| compound | space group | system | theory | remark | result | lab value |
|---|---|---|---|---|---|---|
| O7ScSi2Y | C2, #5 | - | PBEsol | doubtful | directionally averaged hole effective mass (harmonic mean) 2.328 m_0 | - |
| AlCu | R-3m, #166 | under biaxial strain of -3% in the (0001) plane | PBEsol | - | volume 13 A^3/atom | unstrained AlCu (C2/m): volume = 14.03 Å³/atom (diffraction) |
| ZrNi2 | Fd-3m | - | PBE | - | density 8.209 g/cm3; mean nearest-neighbour (NN) spacing 2.603 Å; a 6.963 Å; mean distance d_avg of the 6 nearest atoms from the Ni site 2.462 Å | a = 6.925 Å (MgCu2 type (C15)) |
| chalcopyrite magnesium silicon nitride | I-42d, #122 | - | r²SCAN+D3(BJ) | - | total energy with respect to the Pna21 structure 32.79 meV per atom | - |
| AlGa5N6 | P31m, #157 | - | AM05 | - | calculated bandgap 2.1 eV | - |
| InNi2Sr2 | C2/c, #15 | - | PBE | - | magnetic moment 0.0 μ_B/atom | - |
| O6Si2Sn | C2/c, #15 | under biaxial strain of +1% in the (100) plane | PBEsol | - | low-frequency dielectric constant 7 | - |
| CSi2 | C2/m, #12 | - | LDA | - | D(E) averaged from about 0.2 eV below to about 0.2 eV above EF 0.187 states/eV per atom | - |
| AgBr2Cu | R-3m, #166 | - | PBEsol | - | E_form -0.3 eV atom⁻¹ | - |
| In6S2Se3Te | - | 2D sheet | WC | doubtful | ionization energy 6.0 eV | - |
| BrCl2Cs3INa | P4/mmm, #123 | - | HSE06@PBE | - | calculated minimum direct band gap 4.550 eV | - |
| ZrTi3O8 | Cm | +2% uniaxial strain along [100] | PBEsol | - | a 10.78 Å; b 3.816 Å; c 7.615 Å; density 4.134 g/cm3; mean nearest-neighbour (NN) spacing 1.933 Å; shortest center-to-vertex distance in the O coordination polyhedron 1.891 Å | - |
| Cu5VY5 | Cmcm, #63 | - | PBE | - | largest single-site spin moment (m_max) 2.260 μ_B | - |
| Ag5In3O4 | Pm, #6 | 4 GPa | PBEsol | - | volume 16 A^3/atom | - |
| AlAs3Ga3P | Amm2, #38 | uniaxially strained by -0.8% along [010] | PBE | - | longest Al bond length in the first coordination shell 2.457 Å; mean strain normal to the load axis 0.177 % | - |
| Pt6Si2Ti | P-62m, #189 | - | PET-OMAD-S (machine-learned potential) | - | frequency of the lowest Γ-point optical mode (negative values denote imaginary frequencies) 14.88 cm^-1 | - |